DFT results

zincblende tantalum carbide / r2SCAN meta-GGA / D_calc 11.46 g/cm3 / mean distance to the closest neighbouring atom 2.086 Å / a 4.818 Å / average distance from the Ta site to its 4 nearest neighbors 2.086 Å; vs expt.: TaC (cubic, Fm-3m): density 14.5 g/cm³ (293 K)
InN (indium nitride) [P63/mmc] / DFT (PBE) / D_calc 7.928 g/cm3 / mean distance to the closest neighbouring atom 2.374 Å / a 3.280 Å / lattice parameter c 11.59 Å / average distance from the In site to its 6 nearest neighbors 2.384 Å; vs expt.: InN (wurtzite, P63mc): density 6.88 g/cm³ (300 K)
Sr2RuSnO6 [I4/m] / DFT (PBE) (remark: not the ground state) / D_calc 6.197 g/cm3 / mean distance to the closest neighbouring atom 2.130 Å / a 5.671 Å / lattice parameter c 8.181 Å / average distance from the Ru site to its 6 nearest neighbors 2.019 Å
TiZr5N6 [C2/m] / DFT (PBE) / D_calc 6.916 g/cm3 / mean distance to the closest neighbouring atom 2.248 Å / a 14.03 Å / b lattice parameter 3.220 Å / lattice parameter c 6.422 Å / interaxial angle β in the conventional cell 103.2 °
Cu6PdSn [P4/mmm] / DFT (PBE) / D_calc 9.127 g/cm3 / mean distance to the closest neighbouring atom 2.643 Å / a 3.882 Å / lattice parameter c 7.322 Å / average distance from the Pd site to its 12 nearest neighbors 2.660 Å
Sc4InGaN6 [C2/m] / DFT (PBEsol) / D_calc 5.555 g/cm3 / mean distance to the closest neighbouring atom 2.187 Å / a 5.491 Å / b lattice parameter 9.427 Å / lattice parameter c 5.487 Å / interaxial angle β in the conventional cell 109.3 °
defect pyrochlore CsW2O6, -2% biaxial strain in the (001) plane / DFT (PBEsol) / D_calc 7.387 g/cm3 / mean distance to the closest neighbouring atom 2.054 Å / minimum first-shell coordination distance d_min of O 1.905 Å / maximum first-shell O–neighbour separation r_max 1.924 Å / strain component in the direction normal to (001) 1.399 %
NbSTe [P-6m2] / PBE+D3(BJ) / D_calc 6.546 g/cm3 / mean distance to the closest neighbouring atom 2.634 Å / a 3.387 Å / lattice parameter c 12.90 Å / average distance from the Nb site to its 6 nearest neighbors 2.634 Å
fcc nickel, +0.75% biaxial strain in the (001) plane / DFT (PBE) / D_calc 8.893 g/cm3 / mean distance to the closest neighbouring atom 2.487 Å / minimum first-shell coordination distance d_min of Ni 2.487 Å / maximum first-shell Ni–neighbour separation r_max 2.507 Å / strain component in the direction normal to (001) -0.855 %; vs expt.: unstrained Ni (Fm-3m): density 8.91 g/cm³ (300 K, bulk)
AgAlTe2 (silver aluminum telluride) [Amm2] / PBE+D3(BJ) / D_calc 6.208 g/cm3 / mean distance to the closest neighbouring atom 2.771 Å / a 3.915 Å / b lattice parameter 3.891 Å / lattice parameter c 13.70 Å / average distance from the Ag site to its 5 nearest neighbors 2.848 Å
L10 NiCu [P4/mmm] / DFT (PBE) / D_calc 8.938 g/cm3 / mean distance to the closest neighbouring atom 2.508 Å / a 2.508 Å / lattice parameter c 3.609 Å / average distance from the Cu site to its 12 nearest neighbors 2.523 Å
CoCd5O6 [P3m1] / DFT (PBEsol) / D_calc 6.436 g/cm3 / mean distance to the closest neighbouring atom 2.115 Å / a 3.511 Å / lattice parameter c 17.33 Å / average distance from the Cd site to its 4 nearest neighbors 2.186 Å
HfTa2Nb2N5 [I4/mmm], I4mm order with 0% unlike pairs / DFT (PBEsol) / D_calc 12.34 g/cm3 / mean distance to the closest neighbouring atom 2.174 Å
AgNbO3 (silver niobate) [C2/c] / DFT (PBE) / D_calc 4.795 g/cm3 / mean distance to the closest neighbouring atom 1.929 Å / a 10.94 Å / b lattice parameter 10.98 Å / lattice parameter c 6.569 Å / interaxial angle β in the conventional cell 119.1 °; vs expt.: AgNbO3 (perovskite type): density 6.782 g/cm³ (X-ray cell volume)
BaHgPbSe3 [P-6], at 8 GPa / DFT (PBE) / D_calc 7.581 g/cm3 / mean distance to the closest neighbouring atom 2.814 Å / minimum first-shell coordination distance d_min of Se 2.743 Å / maximum first-shell Se–neighbour separation r_max 2.743 Å / relative volume variation -32.91 %
Pb2HfTiO6 [P4/mmm] / DFT (PBEsol) / D_calc 9.335 g/cm3 / mean distance to the closest neighbouring atom 2.140 Å / a 4.048 Å / lattice parameter c 8.000 Å / average distance from the Hf site to its 6 nearest neighbors 2.046 Å
In2AlBN4 [Cm] / DFT (PBE) / D_calc 5.697 g/cm3 / mean distance to the closest neighbouring atom 1.803 Å / a 11.47 Å / b lattice parameter 3.214 Å / lattice parameter c 5.667 Å / interaxial angle β in the conventional cell 115.6 °
AuNaTe4 [P2/c] / r2SCAN meta-GGA / D_calc 6.039 g/cm3 / mean distance to the closest neighbouring atom 2.757 Å / a 9.393 Å / b lattice parameter 4.777 Å / lattice parameter c 10.26 Å / interaxial angle β in the conventional cell 119.3 °
tetragonal perovskite SrNbO3 [I4/mcm], at 5 GPa / DFT (PBE) / D_calc 5.857 g/cm3 / mean distance to the closest neighbouring atom 2.148 Å / shortest interatomic distance involving Nb 2.020 Å
FeCoPd2 [Fm-3m] / DFT (PBEsol) / D_calc 10.35 g/cm3 / mean distance to the closest neighbouring atom 2.575 Å / a 5.947 Å / average distance from the Pd site to its 8 nearest neighbors 2.575 Å
TaWO4 [Cmmm] / r2SCAN meta-GGA / D_calc 10.37 g/cm3 / mean distance to the closest neighbouring atom 1.993 Å / a 7.023 Å / b lattice parameter 7.069 Å / lattice parameter c 2.766 Å / average distance from the W site to its 6 nearest neighbors 2.031 Å
PbFCl-type LaOI [P4/nmm] / DFT (PBE) / D_calc 5.301 g/cm3 / mean distance to the closest neighbouring atom 2.770 Å / a 4.163 Å / lattice parameter c 10.19 Å / average distance from the I site to its 18 nearest neighbors 4.185 Å; vs expt.: a = 4.144, c = 9.126 Å (diffraction)
Zr4CN3 [Pm-3m], -3% biaxial strain in the (001) plane / DFT (PBEsol) / D_calc 7.588 g/cm3 / mean distance to the closest neighbouring atom 2.223 Å / minimum first-shell coordination distance d_min of N 2.223 Å / maximum first-shell N–neighbour separation r_max 2.319 Å / strain component in the direction normal to (001) 1.184 %
HfHg2 [Fd-3m] / DFT (PBEsol) / D_calc 15.37 g/cm3 / mean distance to the closest neighbouring atom 2.970 Å / a 7.943 Å / average distance from the Hg site to its 6 nearest neighbors 2.808 Å